Simulation summary

## NiAg6Al (P4/mmm)
mBEEF results
DOS near EF (about ±0.2 eV): 0.418 states/eV per atom

## Mg3YLu2Rh2Au (Amm2, #38)
vdW-DF-C09 results
DOS near EF (about ±0.2 eV): 0.584 states/eV per atom

## Cu4CdHgSn2Se4Te4 (Amm2, #38), in the unit cell of Cu4ZnHgSn2Se4Te4
r²SCAN results
computed band gap: 0.00 eV

## BaMg2Au3 (P4/mmm)
r²SCAN results
E_f: -0.58 eV/atom

## CrPd2O6 (chromium palladium oxide) (C2/m, #12), antiferromagnetic order between adjacent (110) planes
HSE06 results
computed band gap: 1.72 eV

## Hf3ZrO8 (hafnium zirconium oxide) (P-4m2, #115)
GW (G₀W₀@PBE) results
computed minimum direct energy gap: 6.079 eV

## Sc3PtCu2Al3 (P-62m)
AM05 results
E_f: -0.64 eV/atom

## W2S3Se (Cm, #8), +2.4% (100) biaxial strain, out-of-plane dimension fixed
r2SCAN+D3(BJ) results
mean nearest-neighbour distance: 2.441 angstrom
minimum first-shell coordination distance d_min of W: 2.415 angstrom
longest W bond length in the first coordination shell: 2.547 angstrom

## AlGaS2Se (Cmc21, #36), (010) plane strained biaxially by -0.8%
HSE06+D3 results
computed minimum direct energy gap: 3.471 eV
direction-averaged hole mass mh (harmonic mean): 1.051 m_e
strain energy: 1.444 meV atom⁻¹
avg. in-plane stress (+ = tension): -1.388 GPa

## Ta2Nb4As3Bi3 (Cm, #8)
PBEsol results
DOS near EF (about ±0.4 eV): 0.408 states/eV per atom

## Nb-Co-Ni compound NbCoNi (Cmcm, #63)
LDA results
DOS near EF (about ±0.2 eV): 0.792 states/eV per atom

## BaRuCoO6 (barium ruthenium cobalt oxide) (P-31m, #162)
PBEsol results
E_f: -1.40 eV/atom

## Sr-Li-Cu compound SrLi2Cu (Cmcm, #63)
SOGGA results
remark: doubtful
DOS near EF (about ±0.2 eV): 0.464 states/eV per atom

## W2CoNiSi2 (tungsten cobalt nickel silicide) (R-3m, #166)
HSE06 results
atomic volume: 14.4 Å³/atom

## Co-Fe compound CoFe (Pmma, #51)
PBEsol results
remark: not the ground state
atomic volume: 9.9 Å³/atom
experiment: CoFe (Pm-3m): volume 11.66 Å³/atom (diffraction)

## TiZnGa2 (P4/mmm)
optB86b-vdW results
DOS near EF (about ±0.2 eV): 0.293 states/eV per atom
average band velocity magnitude at EF: 6.532 10⁵ m/s

## Ta-Co-Al compound Ta2CoAl4 (Cm, #8)
MS-PBEl results
remark: doubtful: it includes the strain energy of another functional's geometry
E_f: -0.22 eV/atom

## Cs4Te3Se (Pm, #6)
PBEsol results
strong-absorption onset (α = 10 μm⁻¹): 1.646 eV
reflectance R at λ = 589 nm: 19.44 %
n at 589 nm: 2.195
absorption index k at 589 nm: 0.831
n at 193 nm: 1.396
absorption index k at 193 nm: 1.369

## SrRhBr6 (R-3m)
PBEsol results
theoretical density: 4.256 g/cm^3
mean nearest-neighbour distance: 2.538 angstrom
unit-cell parameter a: 11.03 angstrom
cell length c: 7.438 angstrom
d_avg (Br site to first-shell neighbours): 2.463 angstrom

## BaSrZr2O6 (barium strontium zirconium oxide) (Imm2, #44)
r²SCAN results
remark: doubtful
direction-averaged hole mass mh (harmonic mean): 2.374 m_e

## Hf-Al compound Hf4Al3 (P6/mmm, #191), (0001) plane strained biaxially by +4.5%
PBEsol results
DOS near EF (about ±0.2 eV): 0.448 states/eV per atom
strain energy: 59.46 meV atom⁻¹
avg. in-plane stress (+ = tension): 10.59 GPa

## Kr (Fm-3m)
SevenNet-0+D3(BJ) (machine-learned potential) results
atomic volume: 51.9 Å³/atom

## Sr2GeS4 (P21/m, #11)
GLLB-SC results
computed band gap: 4.20 eV

## Ti-W compound Ti7W5 (Cmmm, #65), (001) plane strained biaxially by -1.5%
PET-MAD-S 1.6 (machine-learned potential) results
strain energy: 3.915 meV atom⁻¹
avg. in-plane stress (+ = tension): -2.602 GPa